Computed values

We ran DFT (PBE) on hexagonal CMo₂N₂Ti [P6̄m2] and found that its volume is 10 Å^3/atom. When wurtzite CdSe (under biaxial strain of -2% in the (0001) plane) is calculated with PET-OMat-S (machine-learned potential), the volume is 29 Å^3/atom. In the lab, unstrained CdSe (P63mc) shows a volume of 28.05 Å³/atom (diffraction). When Ta2VNbC2 [P3m1] is calculated with MACE-MPA-0 (machine-learned potential), the volume is 13 Å^3/atom. When Ta6SnSb [Pm-3] is calculated with DFT (PBEsol), the volume is 18 Å^3/atom. We ran vdW-DF-cx on MgIn2GeN4 [I-4] and found that its volume is 14 Å^3/atom. When fcc Pd is calculated with revPBE, the volume is 16 Å^3/atom. When it is measured, the volume is 14.71 Å³/atom (diffraction). When rock-salt TiB [Fm-3m] is calculated with DFT (PBEsol), the volume is 11 Å^3/atom. As measured, TiB (Pnma) has a volume of 10.67 Å³/atom (diffraction). We ran DFT (r2SCAN) on hexagonal B₂Hf (10 GPa) and found that its volume is 10 Å^3/atom. As measured, B2Hf (P6/mmm) at ambient pressure has a volume of 9.90 Å³/atom (diffraction). When B1 ScSe is calculated with rev-vdW-DF2, the volume is 20 Å^3/atom. In the lab, it shows a volume of 20.09 Å³/atom (diffraction). When tetragonal Al₂N₃Sc [I4̄m2] (uniaxially strained by -1.5% along [110]) is calculated with DFT (PBEsol), the volume is 12 Å^3/atom. We ran EAM (force field) on fcc Cu (uniaxially strained by +3% along [111]) and found that its volume is 12 Å^3/atom. Experiment gives unstrained Cu (Fm-3m) a volume of 11.81 Å³/atom (diffraction). We ran optB88-vdW on tetragonal Bi₂ClLaO₄ [P4/mmm] (remark: doubtful: the cell isn't fully relaxed) and found that its volume is 19 Å^3/atom. When fluorite CdF2 [Fm-3m] (at 12 GPa) is calculated with DFT (PBEsol), the volume is 12 Å^3/atom. Experimentally, CdF2 (Fm-3m) at ambient pressure has a volume of 13.03 Å³/atom (diffraction). We ran PBE+D3(BJ) on wurtzite CdS and found that its volume is 25 Å^3/atom. Experiment gives CdS (P63mc) a volume of 25.12 Å³/atom (diffraction). When rock-salt AsSc is calculated with DFT (PBEsol), the volume is 20 Å^3/atom. In experiments on it, the volume is 20.39 Å³/atom (diffraction). When tetragonal MgTe₃Zn₂ [I4̄m2] is calculated with DFT (PBEsol), the volume is 30 Å^3/atom. We ran PW91 on δ-Al3Ni2 [P-3m1] (+1% uniaxial strain along [0001]) and found that its volume is 14 Å^3/atom. When cubic CaF₆K₂Mg [Fm3̄m] is calculated with DFT (PBEsol), the volume is 15 Å^3/atom. We ran DFT (PBE) on lonsdaleite Si (under biaxial strain of +3% in the (101̄0) plane) and found that its volume is 21 Å^3/atom. Experimentally, unstrained Si (Fd-3m) has a volume of 20.02 Å³/atom (298 K, diffraction). When cubic N₄Ti₃Zr [Pm3̄m] is calculated with DFT (PBEsol), the volume is 10 Å^3/atom. We ran DFT (PBEsol) on rhombohedral AlInN₂ [R3̄m] and found that its volume is 10 Å^3/atom. When otavite (CdCO3) [R-3c] (at 3 GPa) is calculated with PET-OMAD-S (machine-learned potential), the volume is 11 Å^3/atom. Experiment gives CdCO3 (R-3c) at ambient pressure a volume of 11.39 Å³/atom (diffraction). We ran DFT (LDA) on cubic NbW [Pm3̄m] and found that its volume is 16 Å^3/atom. We ran DFT (PBEsol) on rhombohedral IPSr₂ [R3̄m] and found that its volume is 33 Å^3/atom. When hexagonal Ti [P6/mmm] is calculated with DFT (PBEsol), the volume is 16 Å^3/atom. In the lab, Ti (P63/mmc) shows a volume of 17.64 Å³/atom (diffraction). When rock-salt CaO [Fm-3m] is calculated with DFT (PBEsol), the volume is 14 Å^3/atom. In experiments on it, the volume is 13.91 Å³/atom (diffraction). We ran DFT (LDA) on Zr2Ni [I4/mcm] and found that its volume is 17 Å^3/atom. In the lab, it shows a volume of 18.32 Å³/atom (diffraction). We ran WC on trigonal C₂SiZr [P3m1] and found that its volume is 13 Å^3/atom. When rock-salt BaTe [Fm-3m] is calculated with PET-OMat-S (machine-learned potential), the volume is 45 Å^3/atom. Experimentally, BaTe (Fm-3m) has a volume of 42.62 Å³/atom (diffraction). When tetragonal O₄PbW is calculated with PET-OMAD-S (machine-learned potential), the volume is 15 Å^3/atom. As measured, it has a volume of 14.81 Å³/atom (290 K, diffraction). When tetragonal Pt₂Si (8 GPa) is calculated with PET-OMat-S (machine-learned potential), the volume is 15 Å^3/atom. In the lab, Pt2Si (I4/mmm) at ambient pressure shows a volume of 15.49 Å³/atom (diffraction). When tetragonal CdTe₂Zn [P4̄m2] is calculated with DFT (LDA), the volume is 30 Å^3/atom.